Computed values

crystal; space group; method; result; lab value
monoclinic Ga2Si2O7; No. 12; DFT-HSE06; "computed smallest direct gap 5.69 eV; computed energy gap including spin-orbit interaction 5.69 eV"; -
tetragonal Ca2Cs3Br7; No. 139; DFT-r2SCAN; computed smallest direct gap 5.27 eV; -
monoclinic Y3LaS6; No. 11; DFT-r2SCAN; computed smallest direct gap 1.42 eV; -
orthorhombic magnesium germanium nitride; -; DFT-HSE06; "computed smallest direct gap 4.18 eV; computed energy gap including spin-orbit interaction 4.18 eV"; MgGeN2 (Pna21): band gap = 4.28 eV (film, optical transmittance)
Li2ZnSiTe4; I-42m; DFT-HSE06; "computed smallest direct gap 1.84 eV; computed energy gap including spin-orbit interaction 1.59 eV; crystal density 4.44 g/cm^3; decomposition energy ΔEd (compound minus competing phases) 24 meV per atom"; -
Cd2Zn2Te3Se; C2; DFT-HSE06; "computed smallest direct gap 1.72 eV; computed energy gap including spin-orbit interaction 1.47 eV"; -
KTlO; C2/m; DFT-HSE06; "computed smallest direct gap 2.51 eV; computed energy gap including spin-orbit interaction 1.86 eV"; -
orthorhombic CdMg2TeSe2; No. 36; DFT-HSE06; "computed smallest direct gap 2.82 eV; computed energy gap including spin-orbit interaction 2.63 eV"; -